DFT results

formula  space group  method  remark  result  expt.
Be2MgN2  P-3m1  r2SCANh  without LO-TO splitting  top optical phonon 822 cm⁻¹  -
ilmenite-type ZnSnO3  R-3  hybrid DFT (HSE06)  -  computed least direct gap 3.23 eV; computed band gap with spin-orbit coupling 3.14 eV  band gap = 3.7 eV (powder, optical absorption)
MoZrN2  P63/mmc  DFT (r2SCAN)  -  shear modulus 124 GPa; Young's modulus 326 GPa  -
LaBa2O3 (1 0 3) surface  Immm  DFT (r2SCAN)  -  work function 2.7 eV  -